DFT results

We ran rev-vdW-DF2 on W2Mo2SeS7 [Cm] and found that its hole effective mass (harmonic mean over directions) is 0.706 mₑ.

We ran r2SCAN meta-GGA on L21 Ru₂FeSi and found that its volume per atom is 12.7 Å³/atom.

We ran PET-MAD-S 1.6 (machine-learned potential) on ordered Mg₀.₅Zn₀.₅O [R3m] (+1.6% (0001) biaxial strain, out-of-plane dimension fixed) and found that its energy relative to the unstrained structure is 6.075 meV atom⁻¹ and its avg. in-plane stress (+ = tension) is 4.927 GPa.

We ran PET-OMat-S (machine-learned potential) on Lu₂MnAlO₆ [P4/mmm] and found that its lowest q = 0 optical phonon frequency ν_opt (minus sign if imaginary) is -160.3 1/cm.

When V₂ZrSnH₂ [Pmm2] is calculated with PW91, the DOS near EF (about ±0.2 eV) is 0.525 states/eV per atom.

When Na₂LiNi₃O₆ [P1̄] (biaxial ε∥ = -4.5%, (010) plane) is calculated with DFT (PBE), the calculated VBM–CBM gap is 0.00 eV.

Measurements on HfN (Fm-3m) at ambient pressure find a volume of 11.53 Å³/atom (diffraction). When rock-salt HfN [Fm-3m] (at 10 GPa) is calculated with DFT (PBE), the volume per atom is 11.3 Å³/atom.

We ran DFT (PBE) on VNbN₂ [P3m1] and found that its lattice parameter along the a axis is 3.106 Å, its lattice parameter c is 5.727 Å, its crystallographic density Dx is 5.962 g/cm3, its mean nearest-neighbor separation is 1.908 Å, its min. Nb–1NN distance is 2.019 Å and its longest Nb–neighbour distance in the first coordination sphere is 2.122 Å.